Computed values

In the lab, unstrained IrSn2 (Fm-3m) shows a band gap of 0 eV (a metal, no gap). According to HSEsol+SOC, IrSn2 (space group I4/mcm) (on the lattice of CoSn2) has a calculated band gap of 0.00 eV.
According to LDA, Mg2Bi2S4IBr (space group Cm, no. 8) has a formation energy of -1.01 eV per atom.
According to r2SCAN, LaY3Sb2Se2 (space group Pm, no. 6) ((100) plane strained biaxially by -1.5%, remaining dimensions unchanged) (remark: without LO-TO splitting) has a highest zone-center phonon frequency of 196 cm⁻¹.
At the HSE06 level, AgGaSe2O8 (space group C2/m, no. 12) shows a density of 4.532 g/cm³, a mean distance to the nearest neighbour of 1.719 Å, a lattice constant a of 8.294 Å, a lattice constant b of 5.396 Å, a lattice constant c of 7.591 Å and a β of the conventional cell of 88.96 °.
At the HSE03 level, Pb6S5Se (space group P-3m1, no. 164) shows a calculated band gap of 0.73 eV.
According to rSCAN, CuNi4Al5 (space group P4/mmm) has a density of states within about 0.2 eV of the Fermi level of 0.363 states/eV per atom.
Measurements on unstrained CaSnO3 (R-3) find a volume of 13.29 Å³/atom (diffraction). According to HSE06, ilmenite-type CaSnO3 (-2% axial strain in the [11-20] direction) has a volume of 13.3 Å³ per atom.
At the GW (G0W0@r2SCAN) level, Rb2YScS4 (space group P-3m1) shows a calculated band gap of 3.83 eV.
According to r2SCAN, CdZn2SSe2 (space group Cm, no. 8) has a mean electron effective mass of 0.13 electron masses.
According to PBEsol, BeHg3SeTe3 (space group R3m, no. 160) has a bulk modulus of 47 GPa.
According to PBEsol, Pb3SnO (space group Pm-3m, no. 221) has a formation energy of -0.34 eV per atom.
When unstrained TlCoCl3 (P63/mmc) is measured, a = 6.907, c = 5.981 Å (X-ray powder photographs). According to PBEsol, TlCoCl3 (space group P63/mmc, no. 194) (-0.8% equibiaxial strain in (10-10)) has a lattice constant c of 5.646 Å, a density of 5.480 g/cm³, a mean distance to the nearest neighbour of 2.570 Å, a shortest distance from Co to its first shell of neighbours of 2.370 Å, a longest distance from Co to its first shell of neighbours of 2.377 Å and a strain normal to the (10-10) plane of 0.616 %.
At the LDA level, CuAl3 (space group P4/nmm, no. 129) (fixed AgAl3 cell) shows a density of states within about 0.2 eV of the Fermi level of 0.366 states/eV per atom.
At the r2SCAN level, K2MgBrClI2 (space group Immm, no. 71) shows a static dielectric constant of 8.2.
According to PBEsol, Mg2AuRh (space group Fm-3m, no. 225) has a density of states within about 0.2 eV of the Fermi level of 0.485 states/eV per atom, a mean Fermi velocity of 6.102 10⁵ m/s, a Drude plasma energy (mean over directions) of 6.736 eV and a resistivity times mean free path, ρλ (mean over directions) of 8.166 10⁻¹⁶ Ω m².
At the MACE-MPA-0 (machine-learned potential) level, MgGa2HfO6 (space group R3, no. 146) shows a shear modulus (Hill average) of 70.35 GPa, a Young's modulus (Hill average) of 183.9 GPa, an elastic constant C11 of 285.9 GPa, an elastic constant C12 of 133.7 GPa, an elastic constant C13 of 89.35 GPa and an elastic constant C33 of 244.4 GPa.